Computed values

Compound & Symmetry & Functional & V/N [Å3/atom] & experimental value \\
\hline
BaCdAsH & P4/nmm & HSE06+D3 & 21.6 & - \\
Zn$_8$OsTa$_7$O$_{28}$ & P1 & DFT (r2SCAN) & 12.4 & - \\
Ca$_8$Y$_7$Bi$_8$SnSe$_{32}$ & C2/m & HSEsol & 28.0 & - \\
LiAgAl$_2$Se$_4$ & I-4 & DFT (r2SCAN) & 23.9 & - \\
rhombohedral lanthanum chromium oxide LaCrO3 & R-3c, no. 167 & DFT (r2SCAN) & 11.7 & volume = 11.79 Å³/atom (diffraction) \\
Sc6Mg5Hg & Cmmm & r2SCAN+rVV10 & 22.6 & - \\
tetragonal DyIr2Si2 & I4/mmm, no. 139 & DFT (r2SCAN) & 16.3 & - \\
Y2PS & R-3m & DFT (r2SCAN) & 22.1 & - \\
Ba$_2$PtAu & Amm2 & DFT (r2SCAN) & 31.5 & - \\
Hg3Al2Se6 & C2 & DFT (r2SCAN) & 27.0 & - \\
LuSn3 & Cmcm & DFT (r2SCAN) & 25.8 & - \\
AgHg$_8$Cd$_{23}$Te$_{32}$ & P-42m & r2SCAN+rVV10 & 34.5 & - \\
YInS$_3$ & P2$_1$/m & HSEsol & 27.0 & - \\
MoCoP & Pnma & DFT (r2SCAN) & 11.9 & - \\
GdMgNi3B & P6/mmm & r2SCAN+rVV10 & 13.6 & - \\
CaInI$_3$ & Cmcm & r2SCAN+rVV10 & 38.8 & - \\